Computed values

Formula  Space group  Case  observed  Method  Remark  Result
Al6PSb5  No. 6  -  -  PBEsol  -  CBM effective mass 0.17 mₑ
ordered Ge0.5Si0.5O2  No. 14  (001) slab, 7.0-Å-thick slab  -  PBE  -  electron affinity 4.14 eV
wurtzite gallium(III) phosphide  No. 186  (10-10) slab, 9.9-Å-thick slab  GaP (F-43m): ionisation energy 6 eV (approximate)  PBEsol  -  valence band maximum below the vacuum level 5.14 eV
alpha-cristobalite silicon dioxide  -  (001) slab, 5.3-Å-thick slab  SiO2 (phase not stated): mean surface energy 0.287 J/m² (surface free energy in vacuo)  PBE+D3(BJ)  doubtful: it includes the strain energy of another functional's geometry  specific surface energy 2.07 J m⁻²
r-BN  R3m  sheet, 1 layer  BN (cubic, F-43m): electron affinity -0.3 eV  rev-vdW-DF2  -  electron affinity 1.58 eV
Li2F  No. 164  (11-20) slab, 7.2-Å-thick slab  -  LDA  -  density of states N(E) averaged over approximately E_F ± 0.2 eV 0.197 states/eV per atom
K2NiF4-type Sr2CrO4  -  chromium-site iron, substituted fraction x = 1/5  -  PBEsol  -  density of states N(E) averaged over approximately E_F ± 0.4 eV 0.415 states/eV per atom; spin polarization ratio near the Fermi energy 61.17 %; total magnetization of the cell 10.96 μ_B; highest spin moment of any atom 2.666 μ_B
SnO2  I-42d  (110) surface, 8.3 Å film  -  SevenNet-0 (machine-learned potential)  -  specific surface energy 0.19 J m⁻²
YSb (yttrium antimonide)  No. 71  -  -  PBEsol  -  density of states N(E) averaged over approximately E_F ± 0.4 eV 0.172 states/eV per atom; intraband plasma frequency ω_p (isotropic average) 2.770 eV; orientation-averaged ρλ product 47.74 10⁻¹⁶ Ω m²
Zn2Cd2S3Se  Amm2  -  -  PBE+D3  -  E_f -0.77 eV/atom
CdHgSeTe  No. 160  selenium-site antimony, substituted fraction x = 1/7  -  LDA  doubtful: it includes the strain energy of another functional's geometry  energy of substitution 1.48 eV
beta-Ga2O3  C2/m  (100) surface, 18.2 Å film  -  PBE  -  average nearest-neighbour interatomic distance 1.889 angstrom; separation of the film's two opposite outermost atomic planes 16.30 angstrom; shortest interatomic contact 1.850 angstrom
HfMoO5  No. 6  -  -  PBE  -  a-axis length 3.965 angstrom; b lattice parameter 3.796 angstrom; length of lattice vector c 6.562 angstrom; crystallographic density D_x 6.038 g/cm³; average nearest-neighbour interatomic distance 1.889 angstrom; average distance from Mo to its 6 nearest neighbors 1.939 angstrom
monoclinic Y2O3  C2/m  (100) surface, 18.2 Å film  Y2O3 (monoclinic, C2/m): mean surface energy 2.78 J/m² (surface enthalpy)  r2SCAN  doubtful: it includes the strain energy of another functional's geometry  specific surface energy 1.30 J m⁻²
PdNiSi2  P21/m  (010) surface, 8.4 Å film  -  r2SCAN  doubtful  density of states N(E) averaged over approximately E_F ± 0.2 eV 0.369 states/eV per atom
SrCd2As2  No. 164  (10-11) slab, 6.8-Å-thick slab  -  HSE06@PBE  -  electron affinity 2.85 eV
Ga3Al9O17N  No. 1  -  -  r2SCANh+D4  doubtful  computed maximum gap around the Fermi energy 3.091 eV
Bi3Sb3Se5S4  -  sheet  -  PBE+D3(BJ)  -  electron affinity 5.03 eV
FeNiS2  -  nanosheet  -  PBE  doubtful: the cell and its end members may not have kept one structure  enthalpy of mixing from the two-dimensional end members FeS and NiS of the same structure type -0.283 meV atom⁻¹
TiAl (titanium aluminide)  No. 129  (100) slab, 5.6-Å-thick slab  -  r2SCAN  -  density of states N(E) averaged over approximately E_F ± 0.2 eV 0.709 states/eV per atom
LiInTaNbN4  F222  -  -  PBEsol  -  a-axis length 6.147 angstrom; b lattice parameter 6.150 angstrom; length of lattice vector c 8.927 angstrom; crystallographic density D_x 8.890 g/cm³; average nearest-neighbour interatomic distance 2.174 angstrom; average distance from Ta to its 6 nearest neighbors 2.182 angstrom
MnSiN2 (manganese silicon nitride)  No. 33  -  band gap 3.5 eV (powder, diffuse reflectance)  PBE  -  computed maximum gap around the Fermi energy 1.491 eV; computed energy separation between the highest filled and lowest empty states 1.491 eV
ordered Zn0.75Cd0.25Cl2  No. 166  neutral chlorine vacancy defect (next to 1 Cd and 2 Zn), 24-atom simulation cell, with respect to the elemental phases  -  PBEsol+D3(BJ)  doubtful: it includes the strain energy of another functional's geometry  formation enthalpy 3.61 eV
Pt3NiSi4  P21/m  (010) surface, 8.8 Å film  -  r2SCAN  -  density of states N(E) averaged over approximately E_F ± 0.2 eV 0.337 states/eV per atom